First-principles data

Task: estimate the r2SCAN result for rhombohedral Cs3FeS3 (space group R3m, rhombohedral).
Answer: ΔHf -1.03 eV/atom

Task: estimate the r2SCAN result for hexagonal Y5FeSb3 (space group P6_3/mcm, hexagonal).
Answer: ΔHf -0.82 eV/atom

Q: What does r2SCAN give for PbFCl-type LaOCl?
A: The ΔHf is -3.52 eV/atom.
In the lab, it shows a formation enthalpy of -1014 kJ/mol (powder, average of published experimental values).

Q: What does HSEsol give for CsBaBr3 (space group Cmcm)?
A: The ΔHf is -2.23 eV/atom.

Task: estimate the r2SCAN result for MgMnVTe3 (space group Amm2).
Answer: ΔHf -0.72 eV/atom

Q: What does r2SCAN+rVV10 give for hexagonal ordered Ta0.5Nb0.5S2 (space group P-6m2, hexagonal)?
A: The ΔHf is -1.22 eV/atom.

Task: estimate the r2SCAN result for rhombohedral Zr2Pd3GaSb (space group R3m, rhombohedral).
Answer: ΔHf -0.71 eV/atom

Task: estimate the r2SCAN result for monoclinic Sc4Zr3S12 (space group P2/m, monoclinic).
Answer: ΔHf -1.99 eV/atom

Q: What does r2SCAN give for rhombohedral KCr2O3 (space group R-3m, rhombohedral)?
A: The ΔHf is -2.07 eV/atom.

Task: estimate the r2SCAN result for trigonal EuPt2Al2 (space group P-3m1, trigonal).
Answer: ΔHf -0.95 eV/atom

Q: What does r2SCAN+rVV10 give for trigonal Tl2Bi2S (space group P-3m1, trigonal)?
A: The ΔHf is -0.21 eV/atom.

Q: What does r2SCAN give for α-MoSi2 (space group I4/mmm, tetragonal)?
A: The ΔHf is -0.47 eV/atom.
Measurements on it find a formation enthalpy of -131.9 kJ/mol (tetragonal).

Task: estimate the PBE result for tetragonal MgCoGe (space group P4/nmm, tetragonal).
Answer: ΔHf -0.28 eV/atom

Task: estimate the r2SCAN result for monoclinic SrLaFe2O6 (space group C2, monoclinic).
Answer: ΔHf -2.53 eV/atom

Task: estimate the PBEsol result for rhombohedral NaBO2 (space group R-3c, rhombohedral).
Answer: ΔHf -2.29 eV/atom
Experiment gives NaBO2 (R-3c) a formation enthalpy of -977 kJ/mol (298 K).

Task: estimate the HSE06 result for hexagonal NaHgP (space group P6_3/mmc, hexagonal).
Answer: ΔHf -0.26 eV/atom

Q: What does r2SCAN+U give for hexagonal CsNiF3?
A: The ΔHf is -2.62 eV/atom.

Task: estimate the PBE result for DyCrO4 (space group I41/amd).
Answer: ΔHf -2.64 eV/atom

Q: What does r2SCAN+U give for Ba3Co3O8 (space group Amm2)?
A: The ΔHf is -2.02 eV/atom.

Task: estimate the PBE0 result for monoclinic LiAl(SO4)2 (space group Cm, monoclinic).
Answer: ΔHf -1.94 eV/atom